Calculated properties

Formula; Space group; System; experiment; Theory; Theoretical E_gap [eV]
Co2CuAl3; P3m1; -; -; LDA; 0.00
SrCaSnPbTe4; P2/m, no. 10; +3% uniaxial strain along [010], other dimensions held; -; HSE06; 1.71
MgCd2Zn3S6; P3m1; +2% biaxial strain in the (11-20) plane, other dimensions held; -; GW (G0W0@PBE); 2.31
ordered SnSe0.5Te0.5; P4/mmm, no. 123; on the lattice of Ge2SeTe; -; HSE06; 0.00
Co2Ag2Cu3; R3m, no. 160; at 6 GPa; -; TM; 0.00
MgMn6Se5Te2; R3m; -; -; PBEsol; 0.00
Co3RuAg6Cu6; Pm; +1% uniaxial strain along [100], other dimensions held; -; HISS; 0.00
SrAu2GeO4; I222; -3% uniaxial strain along [010], other dimensions held; -; revPBE0; 1.96
YLuLa2O6; P-3m1, no. 164; -; -; PBEsol; 1.88
m-ZrO2; -; +4.5% shear strain between [010] and [100]; unstrained ZrO2 (P21/c): band gap = 5.5 eV; evGW@r2SCAN; 5.87
Ag2CoSiTe4; I-42m, no. 121; +1.6% biaxial strain in the (001) plane; -; PBEsol+DMFT; 0.00
Rb2K2ZnP2; R-3m, no. 166; -; -; RS-DDH; 1.93